Formula & Space group & Functional & Bulk elastic modulus [GPa] & experiment \\
\hline
As1 Cs3 F9 In1 Mn3 & C222 & DFT (r2SCAN) & 64 & - \\
YMgIr2Zn2 & Imm2 & DFT (r2SCAN) & 142 & - \\
As2 Te3 & P63 & r2SCAN+D4 & 13 & As2 Te3 (C2/m): bulk modulus 24 GPa (powder, high-pressure X-ray diffraction) \\
As2 Ga1 Tl1 & I-42d & r2SCAN+rVV10 & 60 & - \\
Al1 Ba1 Ir1 & P4/nmm & DFT (r2SCAN) & 28 & - \\
Al2 H4 O9 Si2 & Cc & r2SCAN+rVV10 & 56 & Al2 H4 O9 Si2 (kaolinite, P1): bulk modulus 47.9 GPa \\
B2 Cr1 H1 Li1 O6 & C2/c & r2SCAN+U & 163 & - \\
Al1 Fe6 In4 Mn1 O18 & Amm2 & r2SCAN+U+rVV10 & 197 & - \\
Bi2ZnTiO6 & P1 & r2SCAN+D4 & 53 & - \\
Cu2BeGeSe4 & I-4 & r2SCAN+rVV10 & 75 & - \\
F6 N1 O6 P1 Zr2 & I41md & DFT (r2SCAN) & 36 & - \\
L21 Fe2NbAl & - & DFT (r2SCAN) & 227 & - \\